- Na2HfF6 (Fddd): HSE06 theoretical VBM–CBM gap 9.51 eV
- Sr4BiNTe (I4mm): r2SCAN+rVV10 cell volume per atom 31.4 Å3/atom
- Th2Ru3Ir3B4 (P6/mmm): r²SCAN (remark: the magnetic order is undecided) net magnetization 0.00 μB per atom
- CsNa5O3 (P4/nmm): GGA-PBE incompressibility 13 GPa
- TiGeBr6 (C2): HSE06+D3 theoretical Eg^dir 1.89 eV, theoretical density 4.37 g cm⁻³, E_compound − E_competing phases 32 meV atom⁻¹
- Mn6VO8 (P-42m): r2SCAN+U maximum local magnetic moment 4.02 μ_B, magnetic polarization J 0.06 T, energy gain of the FM state over the most stable alternative spin configuration -127.1 meV per magnetic atom
- BeV2O6 (I-42d): HSE06 theoretical Eg^dir 3.69 eV
- LaEuO2Se (Cmcm): r²SCAN ΔHf -3.06 eV atom⁻¹
- Sb2O5 (C2/c): r2SCANh cell volume per atom 11.4 Å3/atom; vs measured: volume = 11.37 Å³/atom (diffraction)
- Ta9Si4B (Fmmm): r²SCAN net magnetization 0.00 μB per atom
- Na3UF7 (P41): r2SCAN+U theoretical density 4.41 g cm⁻³, E_compound − E_competing phases 44 meV atom⁻¹; vs measured: Na3UF7 (tetragonal, I4/mmm): density = 4.49 g/cm³
- monoclinic Cu2SiS3: r²SCAN theoretical VBM–CBM gap 1.61 eV; vs measured: band gap = 2.56 eV (powder)